We ran HSE06 on the (100) surface of FeRhNi2 intermetallic (space group #139) (3.6 Å film) and found that its net spin moment is 1.63 μ_B/atom.

We ran PBEsol on the scandium iron carbide Sc2FeC2 (space group #12) and found that its net spin moment is 0.10 μ_B/atom.

When the (10-10) surface of copper iron aluminum oxide Cu2FeAlO4 (space group #164) (4.9 Å film) is calculated with r²SCAN+rVV10, the net spin moment is 0.62 μ_B/atom.

When the (101) surface of FePt2 intermetallic (space group #139) (13.2 Å film) is calculated with PBEsol, the net spin moment is 1.23 μ_B/atom.

We ran vdW-DF on L10 FeNi (space group P4/mmm) and found that its net spin moment is 1.60 μ_B/atom. In experiments on Fe0.5Ni0.5 (alloy, Fm-3m), the saturation moment per atom is 1.65 μB (magnetisation).

We ran r2SCAN on the (11-20) surface of Rh2Co5Ni intermetallic (space group #160) (6.4 Å film) and found that its net spin moment is 1.50 μ_B/atom.

We ran PBEsol on the (100) surface of Mn3Fe4 intermetallic (space group #107) (3.7 Å film) (remark: doubtful) and found that its net spin moment is 2.07 μ_B/atom.

When a sheet of CrSb3S8 (space group R-3m) (1 layer) is calculated with rVV10, the net spin moment is 0.10 μ_B/atom.

We ran PBEsol on CuFe4Pd2Ni intermetallic (space group #123) and found that its net spin moment is 1.52 μ_B/atom.

When the (10-10) surface of Ta2Fe3Co (space group P63/mmc) (12.2 Å film) is calculated with r2SCAN, the net spin moment is 1.39 μ_B/atom.

When FeCuSb2O6 (space group R3) is calculated with EV93 (remark: doubtful: a reported test of magnetic order or of stability may not show what is said of it), the net spin moment is 0.50 μ_B/atom.

When a Ba2CuP2O8(001) slab (space group #12) (6.6 Å film) is calculated with PBEsol (remark: not the ground state), the net spin moment is 0.08 μ_B/atom.